{"compound": "Mg3ZnO4", "space_group": "R-3m", "method": "GGA-PBEsol", "E_f [eV per atom]": -2.4}
{"compound": "TlGeI3", "space_group": "Cmcm, orthorhombic", "method": "WC", "E_f [eV per atom]": -0.7}
{"compound": "AlNb4Te8", "space_group": "F-43m, cubic", "method": "r²SCAN", "remark": "doubtful: it includes the strain energy of another functional's geometry", "E_f [eV per atom]": -0.5}
{"compound": "Bi5SbTe6", "space_group": "P3m1, trigonal", "method": "SevenNet-0+D3(BJ) (machine-learned potential)", "E_f [eV per atom]": -0.2}
{"compound": "Ge2As2STe4", "space_group": "Cm", "method": "LDA", "E_f [eV per atom]": 0.0}
{"compound": "SnZnSSe", "space_group": "P4/mmm", "method": "LDA", "E_f [eV per atom]": -0.4}
{"compound": "K2SbNbO6", "space_group": "Fm-3m, cubic", "method": "GGA-PBE", "E_f [eV per atom]": -2.0}
{"compound": "4H-SnS2", "space_group": "P63mc, hexagonal", "method": "PBE+D3(BJ)", "E_f [eV per atom]": -0.5, "experiment": "SnS2 (P-3m1): formation enthalpy -40 kcal/mol (298 K)"}
{"compound": "WMoP2As2", "space_group": "Cm", "method": "PET-OMAD-S (machine-learned potential)", "E_f [eV per atom]": -0.3}
{"compound": "Nb3TaSi3Ge", "space_group": "Pm, monoclinic", "method": "GGA-PBEsol", "remark": "doubtful: the cells may differ in a second way, such as a distortion that only some of them made, so their differences needn't come from the stated change", "E_f [eV per atom]": -0.4}
{"compound": "VKH3", "space_group": "Pm-3m, cubic", "method": "r²SCAN", "remark": "doubtful: it includes the strain energy of another functional's geometry", "E_f [eV per atom]": -0.3}
{"compound": "Ni3MnFe2B6", "space_group": "Amm2, orthorhombic", "method": "GGA-PBE", "remark": "doubtful: it includes the strain energy of another functional's geometry", "E_f [eV per atom]": -0.4}
{"compound": "Mo3Hf3C2N4", "space_group": "P3m1, trigonal", "method": "LDA", "E_f [eV per atom]": -1.0}
{"compound": "MgGeO2", "space_group": "C2/m, monoclinic", "method": "r²SCAN", "remark": "doubtful: it includes the strain energy of another functional's geometry", "E_f [eV per atom]": -2.1}
{"compound": "GaInSe2Te", "space_group": "Cm, monoclinic", "method": "rev-vdW-DF2", "E_f [eV per atom]": -0.3}
{"compound": "Cs2RbPb3I9", "space_group": "P-3m1", "method": "PET-OMAD-S (machine-learned potential)", "E_f [eV per atom]": -1.1}
{"compound": "GeScSbTe4", "space_group": "R3m, rhombohedral", "method": "rVV10", "E_f [eV per atom]": -0.3}
{"compound": "ordered InP0.5As0.5", "space_group": "Pmn21, orthorhombic", "method": "LDA", "E_f [eV per atom]": -0.2}
{"compound": "Zr6CN3", "space_group": "R3", "method": "MS2", "remark": "doubtful: it includes the strain energy of another functional's geometry", "E_f [eV per atom]": -1.3}
{"compound": "theta-Ni2Si", "method": "SCAN", "remark": "doubtful: it includes the strain energy of another functional's geometry", "E_f [eV per atom]": -0.5, "experiment": "Ni2Si (Pnma): formation enthalpy -33.5 kcal/mol (298 K, listed as formation energy)"}
{"compound": "wurtzite MgSe", "method": "LDA", "E_f [eV per atom]": -1.2, "experiment": "MgSe (phase not stated): formation enthalpy -65.2 kcal/mol (298 K)"}
{"compound": "Heusler Co2MnGa", "space_group": "Fm-3m", "method": "LDA", "E_f [eV per atom]": -0.2, "experiment": "formation enthalpy -120 kJ/mol (powder, 298 K, high-temperature direct synthesis calorimetry)"}
{"compound": "Co2TiAg", "space_group": "Pmm2", "method": "optB88-vdW", "remark": "doubtful: it includes the strain energy of another functional's geometry", "E_f [eV per atom]": 0.1}
{"compound": "WTiC", "space_group": "P3m1, trigonal", "method": "GGA-PBEsol", "E_f [eV per atom]": -0.5}
{"compound": "FeCrSeTe", "space_group": "P3m1, trigonal", "method": "GGA-PBEsol", "E_f [eV per atom]": 0.0}
{"compound": "InCuAgNi", "space_group": "Pmmm, orthorhombic", "method": "GGA-PBEsol", "E_f [eV per atom]": 0.0}
{"compound": "ordered Zr0.5Ti0.5I4", "space_group": "P2, monoclinic", "method": "PBE+D3(BJ)", "E_f [eV per atom]": -1.2}
{"compound": "TiIn", "space_group": "P4/mmm", "method": "GGA-PBEsol", "E_f [eV per atom]": -0.2}
{"compound": "HfSnPb2O6", "space_group": "R3m, rhombohedral", "method": "GGA-PBE", "E_f [eV per atom]": -2.0}
{"compound": "Cu2AgGe", "space_group": "Pm, monoclinic", "method": "GGA-PBE", "E_f [eV per atom]": 0.1}
{"compound": "Cu2SbBr", "space_group": "R-3m, rhombohedral", "method": "r²SCAN", "E_f [eV per atom]": -0.1}
{"compound": "VMoB2", "space_group": "I41md, tetragonal", "method": "GGA-PBE", "E_f [eV per atom]": -0.7}